Simulation summary

* monoclinic RbNa3Ga4H4 (space group Pm, monoclinic): SevenNet-0 (machine-learned potential) mean atomic volume 20.8 Å3/atom
* Nb (space group Pm-3n): rev-vdW-DF2 mean atomic volume 18.2 Å3/atom [lab value: Nb (Im-3m): volume 18.56 Å³/atom (diffraction)]
* monoclinic Bi2SbS2 (space group C2/m, monoclinic): MACE-MPA-0 (machine-learned potential) mean atomic volume 29.2 Å3/atom
* rhombohedral SrNiCl6 (space group R-3, rhombohedral): r²SCAN mean atomic volume 24.4 Å3/atom
* B1 indium phosphide, (001) biaxial strain, ε = -0.5%: AM05 mean atomic volume 20.6 Å3/atom [lab value: unstrained InP (F-43m): volume 25.27 Å³/atom (diffraction)]
* orthorhombic Au3Cu (space group Pmmn, orthorhombic): r²SCAN mean atomic volume 16.2 Å3/atom [lab value: Au3Cu (Pm-3m): volume 17.07 Å³/atom (diffraction)]
* tetragonal OsNi6Cu (space group P4/mmm, tetragonal): r2SCAN+rVV10 mean atomic volume 10.9 Å3/atom
* Ti5Co6Cu (space group Immm): EAM (force field) (remark: doubtful: it relaxed to a cell whose proportions differ from the given one's by over 8%) mean atomic volume 13.7 Å3/atom
* gamma2-CoZn13: PBEsol mean atomic volume 13.6 Å3/atom [lab value: volume 14.32 Å³/atom (diffraction)]
* In3Ga2As2Sb3 (space group R3m): r²SCAN mean atomic volume 30.2 Å3/atom
* rhombohedral Mg2LaTaO6 (space group R-3, rhombohedral), 10 GPa: PBEsol mean atomic volume 12.1 Å3/atom
* tetragonal VBAsO (space group P4/nmm, tetragonal): PBEsol mean atomic volume 13.3 Å3/atom
* pyrochlore Lu2Mn2O7, 4 GPa: r²SCAN mean atomic volume 10.6 Å3/atom
* rhombohedral Zr6O3N (space group R3, rhombohedral): r²SCAN mean atomic volume 14.4 Å3/atom
* MnH12TeO9 (space group R3), at 3 GPa: r²SCAN mean atomic volume 8.5 Å3/atom
* monoclinic Pb4Sn3S6Se (space group Cm, monoclinic), under uniaxial strain of -1% in the [010] direction: r²SCAN mean atomic volume 26.4 Å3/atom
* tetragonal TiPt2Al5 (space group I4/mmm, tetragonal), under uniaxial strain of -1.2% in the [100] direction: PBEsol mean atomic volume 14.9 Å3/atom
* trigonal Ce2GeCl2 (space group P-3m1, trigonal): r2SCAN+D3(BJ) mean atomic volume 28.0 Å3/atom
* monoclinic GePtS3Se (space group Pm, monoclinic): vdW-DF-cx mean atomic volume 19.9 Å3/atom
* orthorhombic NiGaSe2 (space group Fdd2, orthorhombic): PBEsol mean atomic volume 20.6 Å3/atom
* rhombohedral AsInS2 (space group R3m, rhombohedral): LDA (remark: doubtful: it relaxed to a cell whose proportions differ from the given one's by over 8%) mean atomic volume 20.9 Å3/atom
* hexagonal Ti2AlRuN4 (space group P-6m2, hexagonal): PET-OMat-S (machine-learned potential) mean atomic volume 9.7 Å3/atom
* tetragonal Hg2SeS (space group P-4m2, tetragonal): LDA mean atomic volume 26.3 Å3/atom
* tetragonal Co4Ni3 (space group I4/mmm, tetragonal): PET-OMat-S (machine-learned potential) mean atomic volume 10.8 Å3/atom
* VCoGe2 (space group P4/nmm), -0.5% biaxial strain in the (001) plane: HISS mean atomic volume 13.0 Å3/atom
* rhombohedral Ga3Al5PAs7 (space group R3m, rhombohedral), 4.5 GPa: GFN1-xTB (tight binding) mean atomic volume 21.1 Å3/atom
* monoclinic In3GaP2Sb2 (space group Pm, monoclinic): MACE-MPA-0 (machine-learned potential) mean atomic volume 29.9 Å3/atom
* rhombohedral Al5N3PAs (space group R3m, rhombohedral), 15 GPa: r²SCAN mean atomic volume 12.4 Å3/atom
* Co6GaAl5 (space group Cmmm), -0.5% biaxial strain in the (001) plane: r²SCAN mean atomic volume 11.2 Å3/atom
* tetragonal UPTe (space group P4/nmm, tetragonal): SevenNet-l3i5 (machine-learned potential) (remark: doubtful: it relaxed to a cell whose proportions differ from the given one's by over 8%) mean atomic volume 23.5 Å3/atom [lab value: UPTe (I4/mmm): volume 23.85 Å³/atom (diffraction)]
* CuGeSe2 (space group R-3m): r²SCAN mean atomic volume 19.0 Å3/atom
* La4SnAsTe2 (space group P2/m): HSE06 mean atomic volume 33.3 Å3/atom